Computed values

- Ge1 S2 Sb2 Te2, 2D form, -0.8% equibiaxial in-plane strain: rVV10 hole mass (harmonic mean over directions) 2.221 m_e, energy relative to the unstrained cell 0.978 meV/atom, mean in-plane stress, positive in tension -0.951 N/m
- orthorhombic Nb1 O4 W1 (Cmmm), biaxially strained by +4.5% in the (001) plane: PET-MAD-S 1.6 (machine-learned potential) (remark: without LO-TO splitting) highest zone-center phonon 600 cm⁻¹
- GeO2 (P6422), on the lattice of TiO2: PBEsol mean distance to the nearest neighbour 1.806 Å, mean distance from the Ge site to its 4 nearest neighbours 1.806 Å
- MoSSe (P-6m2): PBE+D3(BJ) formation energy -0.8 eV per atom
- TiSiC2 (P63mc): PBE electron effective mass 0.38 electron masses
- Li2VNbO6 (R3): PBEsol theoretical band gap 2.6 eV
- orthorhombic As1 Nb1 O4 (Pna21), +0.8% [001] uniaxial strain: PBE electron effective mass 2.82 electron masses
- antiperovskite Sc3BPb: PBEsol volume 20 Å³ per atom; vs lab value: volume = 19.75 Å³/atom (diffraction)
- wurtzite CdTe (P63mc): Stillinger-Weber (force field) volume 34 Å³ per atom; vs lab value: CdTe (F-43m): volume = 34.01 Å³/atom (diffraction)
- orthorhombic Hf1 O8 Ti1 W2 (Cmm2): PBE lattice constant a 6.858 Å, lattice constant b 6.879 Å, lattice constant c 5.931 Å, density 8.570 g/cm³, mean distance to the nearest neighbour 1.990 Å, shortest distance from Ti to its first shell of neighbours 1.990 Å
- tetragonal Hf1 N4 Ti3 (P4/mmm): revPBE density of states within about 0.2 eV of the Fermi level 0.421 states/eV per atom
- orthorhombic O3 Sr1 Ti1 (Cmcm), at the lattice parameters of SrHfO3: PBE shear modulus (Hill average) 71.25 GPa, Young's modulus (Hill average) 168.2 GPa; vs lab value: O3 Sr1 Ti1 (perovskite, Pm-3m): shear modulus = 117 GPa (isotropic aggregate); unstrained O3 Sr1 Ti1 (Pm-3m): Young's modulus = 285 GPa